1. coesite (silica) (space group C2/c), +2% biaxial strain in the (100) plane: evGW0@r2SCAN computed band gap 9.0 eV; vs experiment: unstrained SiO2 (phase not stated): band gap 9.0 eV (300 K)
2. tetragonal Ba-Zn-Cd compound BaZnCd6 (space group P4/mmm): HSE06 computed band gap 0.0 eV
3. rhombohedral GeSb6S10 (space group R-3m), at 0.5 GPa: r2SCAN+rVV10 computed band gap 0.5 eV
4. orthorhombic indium monosulfide (space group Pnnm), +3% uniaxial strain along [100]: DD-RSH-CAM computed band gap 2.8 eV; vs experiment: unstrained InS (Pnnm): band gap 1.9 eV (single crystal, 300 K, optical measurements)
5. monoclinic C18H8N4O2 (space group C2/m), at 1 GPa: r2SCAN computed band gap 1.6 eV
6. CaGa (space group Pnma): AM05 computed band gap 0.0 eV
7. orthorhombic dizirconium silicide (space group Pnma), -1.2% biaxial strain in the (001) plane: PBEsol computed band gap 0.0 eV; vs experiment: unstrained Zr2Si (tetragonal, I4/mcm): band gap 0 eV (metallic, no gap)
8. LiIrSn2O6 (space group R3): HISS computed band gap 2.9 eV
9. rhombohedral sodium indium iodide NaIn4I5 (space group R-3m): HSE06 computed band gap 2.0 eV
10. monoclinic SnAg2SbSe4 (space group P2/m), -3.6% biaxial strain in the (001) plane: r2SCAN computed band gap 0.0 eV
11. triclinic C8H6P2O2Te4 (space group P-1), at 1.5 GPa: HSE03 computed band gap 0.0 eV
12. Cr3WTi2C6 (space group C2/m), -4.5% uniaxial strain along [010]: AM05 computed band gap 0.0 eV
13. orthorhombic cadmium mercury sulfide Cd3HgS4 (space group Amm2), -0.75% biaxial strain in the (010) plane: HSE06 computed band gap 1.8 eV
14. orthorhombic La-Ga compound La3Ga4 (space group Immm): r2SCAN+rVV10+SOC computed band gap 0.0 eV
15. rhombohedral Y-Pd-Ni-Zn compound Y4PdNi2Zn (space group R-3m): PBEsol+DMFT computed band gap 0.0 eV
16. monoclinic Fe-Pt-Ni compound Fe2Pt5Ni3 (space group C2/m), -2% uniaxial strain along [010]: PBEsol computed band gap 0.0 eV
17. orthorhombic Ti-W-Co-Pt compound TiWCo5Pt (space group Pmm2): r2SCAN computed band gap 0.0 eV
18. orthorhombic sodium copper bromide Na2CuBr4 (space group Cmmm): HSE06 (remark: doubtful) computed band gap 1.4 eV
19. monoclinic arsenic trichloride (space group P2_1/c), at 8 GPa: TM computed band gap 2.8 eV
20. Ba3As2S8 (space group P-3m1), -1.5% biaxial strain in the (0001) plane: HSE06 computed band gap 2.2 eV
21. CaInAlSe4 (space group I-4): PBEsol (remark: doubtful: it relaxed to a cell whose proportions differ from the given one's by over 8%) computed band gap 2.3 eV
22. rhombohedral Mg2Ge2S3Se (space group R-3m): r2SCAN computed band gap 0.9 eV
23. triclinic C9H6AuClN3PS3 (space group P-1), at 4 GPa: LDA computed band gap 2.7 eV
24. rhombohedral barium strontium scandium oxide BaSr2Sc4O9 (space group R-3m): AM05 computed band gap 2.8 eV